Calculated properties

Within LDA, NaLiCaBr<sub>4</sub> [Cm] (remark: doubtful: it includes the strain energy of another functional's geometry) is found to have a mixing energy relative to Li<sub>2</sub>CaBr<sub>4</sub> and Na<sub>2</sub>CaBr<sub>4</sub> in the C2/m structure of 6.514 meV atom⁻¹.
The (10-10) surface of Ti2Pt3Cu3 [R32] (8.1 Å film) was studied in PBEsol, where its work function Φ equals 4.57 eV.
In experiments on CuC2N3 (Cmcm), a = 3.563, b = 6.111, c = 15.259 Å (293 K, powder X-ray diffraction, on the paper's own axes). Within HSE06+D3, CuC2N3 [Cmcm] is found to have a cell length a of 3.577 Å, a b-axis lattice constant of 6.207 Å and a lattice constant c of 15.65 Å.
Ga substituting for Pt in 1T-PtSe2 [P-3m1] (1 in 9) was studied in r2SCAN+rVV10 (remark: doubtful: it includes the strain energy of another functional's geometry), where its substitutional energy equals -0.07 eV.
Within optB88-vdW, magnesium at the silver position (Mg<sub>Ag</sub>) in AgInSe<sub>2</sub> [R-3m] (1 of 7 replaced) (remark: doubtful: it includes the strain energy of another functional's geometry) is found to have a substitutional energy of -2.31 eV.
Zn4HfSn3O12 [P-1] was studied in MACE-MPA-0 (machine-learned potential), where its mean atomic volume equals 11.5 Å³ per atom.
Sc<sub>3</sub>Au<sub>2</sub>Zn<sub>4</sub> [C2/m] was studied in optB86b-vdW, where its D(E) averaged from about 0.4 eV below to about 0.4 eV above E<sub>F</sub> equals 0.649 states/eV per atom.
A (110) slab of Ti<sub>4</sub>RuAg [P4/mmm] (4.2-Å-thick slab) was studied in HSEsol, where its D(E) averaged from about 0.2 eV below to about 0.2 eV above E<sub>F</sub> equals 0.634 states/eV per atom.
Zr substituting for Hf (15-fold site) in Hf2TiPd4As4 [P1] (1 in 6) was studied in r2SCAN, where its cell length a equals 3.861 Å, its b-axis lattice constant equals 6.499 Å, its lattice constant c equals 7.666 Å, its mean dopant-site bond length (CN = 15) equals 3.065 Å and its relative change in volume per atom equals 0.169 %.
La<sub>3</sub>HfBi<sub>5</sub> [P6<sub>3</sub>/mcm] was studied in HSE06, where its D(E) averaged from about 0.4 eV below to about 0.4 eV above E<sub>F</sub> equals 0.243 states/eV per atom.
Within r2SCAN+D3(BJ)-ATM, a (010) slab of Ca<sub>2</sub>Zn<sub>3</sub>In [Cm] (6.8-Å-thick slab) is found to have a work function Φ of 3.68 eV.
A (11-20) slab of SrAuAs [P-6m2] (6.6-Å-thick slab) was studied in r2SCAN, where its average nearest-neighbour interatomic distance equals 2.727 Å, its z<sub>max</sub> − z<sub>min</sub> of the slab's atomic positions equals 4.790 Å and its shortest interatomic contact equals 2.506 Å.
Within HSE06, a (100) slab of ordered Cd<sub>0.6</sub>Zn<sub>0.4</sub>S [Imm2] (4.0-Å-thick slab) is found to have an electron affinity of 3.31 eV.
A neutral boron vacancy (V<sub>B</sub>) in MgB<sub>2</sub>GeO<sub>6</sub> [R-3] (40-atom cell, chemical potentials of the pure elements) was studied in mBEEF (remark: doubtful: it includes the strain energy of another functional's geometry), where its E<sub>f</sub> equals 10.31 eV.
Within r2SCAN+SOC, neutral antisite gold on the indium sublattice (Au<sub>In</sub>) (next to 4 Au, 3 In and 3 Sn) in PdAu<sub>3</sub>In<sub>3</sub>Sn<sub>3</sub> [P3m1] (30-atom cell, chemical potentials of the pure elements) (remark: doubtful: it includes the strain energy of another functional's geometry) is found to have an E<sub>f</sub> of 0.42 eV.
Mg<sub>5</sub>GaSn [P4/mmm] was studied in r2SCAN+rVV10, where its D(E) averaged from about 0.4 eV below to about 0.4 eV above E<sub>F</sub> equals 0.268 states/eV per atom.
The (100) surface of Sr2Pt2Al3 [C2/m] (14.6 Å film) was studied in HSE06, where its work function Φ equals 2.97 eV.
A (11-20) slab of ordered Hg<sub>0.2</sub>Zn<sub>0.8</sub>Te [R3m] (6.5-Å-thick slab) was studied in r2SCAN, where its computed direct band gap equals 1.808 eV.
Within PBEsol, a (001) slab of BaIr<sub>4</sub>Ge<sub>6</sub> [I-42m] (9.0-Å-thick slab) is found to have a work function Φ of 4.19 eV.
Within HSEsol, NiC<sub>2</sub>N<sub>2</sub>Se<sub>2</sub> [C2/m] is found to have a computed bandgap energy of 2.05 eV.
A thin (10-10)-oriented layer of Ti<sub>2</sub>Sn (t ≈ 8 Å, outermost Sn atoms replaced with Pb) was studied in WC, where its work function Φ equals 4.18 eV.
A neutral Cr vacancy in V2MoCr [P4/mmm] (32-atom cell) was studied in HSE06, where its D(E) averaged from about 0.4 eV below to about 0.4 eV above E<sub>F</sub> equals 0.731 states/eV per atom.
A (100) slab of MgHfZn [P4/nmm] (9.6-Å-thick slab) was studied in optB88-vdW, where its work function Φ equals 3.74 eV.
A (010) slab of ordered Mg<sub>0.2</sub>Zn<sub>0.8</sub>Se<sub>0.8</sub>Te<sub>0.2</sub> [Imm2] (4.1-Å-thick slab) was studied in r2SCAN+D3(BJ)-ATM, where its electron affinity equals 3.22 eV.